Simulation summary

* CoPt3 [Pm-3m, no. 221]: r²SCANh elastic constant C33 329 GPa, elastic constant C44 119 GPa, elastic constant C66 119 GPa; vs experimental value: C44 = 102 GPa (L12 ordered (Cu3Au type), single crystal, 300 K, inelastic neutron scattering)
* pyrite-type platinum diantimonide [Pa-3, no. 205]: r²SCAN+D3 elastic constant C33 256 GPa, elastic constant C44 59.8 GPa, elastic constant C66 59.8 GPa; vs experimental value: C44 = 59 GPa (pyrite, single crystal, 298 K, ultrasonic pulse-echo)
* Cs2W3O9(TeO3) [P63, no. 173]: vdW-DF3-opt2 elastic constant C33 54.9 GPa, elastic constant C44 22.4 GPa, elastic constant C66 50.8 GPa
* pyrite-type nickel disulfide: rev-vdW-DF2 elastic constant C33 156 GPa, elastic constant C44 56.2 GPa, elastic constant C66 56.2 GPa